How well do first-principles methods describe Cs2ReCl6 (Fm-3m)?

Curie-Weiss temperature. Calculations give -44 K with r2SCAN+rVV10. Experiment gives -45 K (magnetic susceptibility) and -45.5 K (by SQUID magnetometry, on a polycrystalline sample).

Volume. Calculations give 29.77 Å³/atom with SCAN, 33.18 Å³/atom with PET-OMat-S (machine-learned potential), 30.86 Å³/atom with r²SCAN, 33.39 Å³/atom with SevenNet-l3i5 (machine-learned potential), 33.53 Å³/atom with MACE-MPA-0 (machine-learned potential), 35.99 Å³/atom with RPBE, 32.72 Å³/atom with GGA-PBE, 29.2 Å³/atom with r2SCAN+rVV10, 29.59 Å³/atom with GGA-PBEsol, 26.31 Å³/atom with DFT-LDA and 32.33 Å³/atom with HSE. Measurements give 29.96 Å³/atom (diffraction).

Lattice constant a. Calculations give 10.35 Å with r²SCAN, 10.56 Å with GGA-PBE and 10.21 Å with GGA-PBEsol. Measurements give 10.26 Å (K2PtCl6 type).